First-principles data

formula, symmetry, system, lab value, theory, calculated electronic band gap [eV]
GaYInScN4, "P2/m, No. 10", -1.6% [100] uniaxial strain, -, LDA (VWN), 0.2
TiZrHf2O8, "I-42m, No. 121", -, -, HSEsol, 5.0
Ni3Pt5Ge2Si6, "Pm, No. 6", +1.2% [100] uniaxial strain, -, PBE, 0.0
AlSc3N4, "P4/mmm, No. 123", -, -, HSEsol, 1.0
AlAgMo3Nb3, "Pmm2, No. 25", +2.4% [010] uniaxial strain, -, r2SCAN, 0.0
ZnCdSeTe, "P3m1, No. 156", -, -, B3PW91, 1.0
SnWO5, I4mm, at 3 GPa, -, PBE, 2.1
CdCl2, -, sheet, -, PBEsol+D3, 4.2
VCrAs2, "P-3m1, No. 164", -, -, PBE, 0.0
NbHfSeSTe2, -, "2D form, uniaxial strain of +4.8% in the sheet plane, transverse to the shortest primitive vector", -, LDA, 0.0
PbGeAs2, "R3m, No. 160", keeping the PbSiAs2 lattice, -, HSE06, 0.0
Li6S2HI, "C2, No. 5", -, -, HSE06@PBE, 4.0
Ga2InN3, "R3, No. 146", -, -, PBE0@PBE, 2.4
GaCuSSe, "Cc, No. 9", -, GaCuSSe (I-42d): band gap = 2.08 eV (experimental value quoted from Samanta), PBE+D3, 0.4
SnS, "Pnma, No. 62", (010)-plane biaxial strain: -2.4%, unstrained SnS (Pnma): band gap = 1.1 eV, GW (G0W0@PBE), 0.9
GaS, "R-3m, No. 166", -3% [1-100] uniaxial strain, "GaS (3-layer polytype, R-3m): band gap = 2.55 eV (film, room-temperature photoluminescence)", PBE+D3(BJ), 1.5
W3MoS8, "Imm2, No. 44", -, "Mo0.25W0.75S2 (alloy, P63/mmc): optical gap = 1.9 eV (1 layer, reflectance contrast at room temperature)", optB88-vdW, 0.8
SnPbI4, "R-3m, No. 166", (0001)-plane biaxial strain: +0.5%, -, HSE06, 2.5
monoclinic AlGaO3, -, -, "AlGaO3 (alloy, R-3c): band gap = 6.45 eV (film, XPS energy-loss onset)", GLLB-SC, 6.1
B20 NiSi, -, -, "NiSi (Pnma): band gap = 0 eV (a metal, no gap)", revPBE, 0.0
Ba2TiSnO6, P4/mmm, -1.5% biaxial strain in the (001) plane, -, PBEsol, 2.7
GaAlAs2, Cm, -1.6% biaxial strain in the (100) plane, -, revPBE, 1.1
2H-WSe2, P63/mmc, "+1.6% uniaxial strain along [1-100], other dimensions held", "unstrained WSe2 (2H, P63/mmc): band gap = 1.3 eV (time-resolved ARPES)", vdW-DF-cx, 0.9
Fe2GeS2Se, Pc, -, -, AM05, 0.3
NbTaLi2O6, "Amm2, No. 38", -, -, PBEsol, 3.4
LiCu3, I4/mmm, -, -, WC, 0.0
hexagonal Na3Sb, P63/mmc, at 1 GPa, "Na3Sb (α, P63/mmc) at ambient pressure: band gap = 1.1 eV", PBE+D3(BJ), 0.6
TiTa2HfSi4, "Pmmm, No. 47", -, -, PBEsol, 0.0
Re2BiCsO8, "P-3m1, No. 164", (0001)-plane biaxial strain: -1.5%, -, PBEsol, 0.0
SnSi3O8, "P3m1, No. 156", -, -, HSE06@PBE, 5.2
GeSiO4, "Cmmm, No. 65", P = 2 GPa, -, PBE, 2.8
MgZn2Te3, P-4m2, +4.5% shear strain between [100] and [001], -, GLLB-SC, 2.4